Computed values

orthorhombic Ag3PTe4 (No. 31)
functional: HISS
theoretical band gap: 1.09 eV

Ba4InO, (001) film, about 9 Å thick (on the ordered crystal's own axes)
functional: HSEsol
theoretical band gap: 0.00 eV

(110)-oriented monoclinic Ti3Nb2Ru5 surface (No. 10), 8.4 Å film
functional: HISS
theoretical band gap: 0.00 eV

(001)-oriented tetragonal TaNi surface (No. 129), 5.8 Å film
functional: TM
theoretical band gap: 0.00 eV

monoclinic Ge2Se3 (No. 12)
functional: DFT-HSE06
theoretical band gap: 0.00 eV
measured: Ge2Se3 (amorphous): optical gap = 1.8 eV

(010)-oriented orthorhombic PtAl3 surface (No. 62), 11.5 Å film
functional: DFT-r2SCAN
theoretical band gap: 0.00 eV

NbW8, (100) film, about 10 Å thick
functional: vdW-DF-C09
theoretical band gap: 0.00 eV

Mg4Pd2Ag3 (P-3m1)
functional: DFT-PBEsol
theoretical band gap: 0.00 eV

Ga, (010) film, about 12 Å thick, with In for the outermost Ga
functional: DFT (LDA)
theoretical band gap: 0.00 eV

WP2 (Cmc21), (100) surface, 6.3 Å film
functional: rev-vdW-DF2
theoretical band gap: 0.00 eV
measured: bulk WP2 (Cmc21): band gap = 0 eV (a metal, no gap)

BaPt2AsSb (P21/m)
functional: DFT-HSE06
theoretical band gap: 0.00 eV

(100)-oriented tetragonal AgZnGa surface (No. 107), 12.1 Å film
functional: HISS
theoretical band gap: 0.00 eV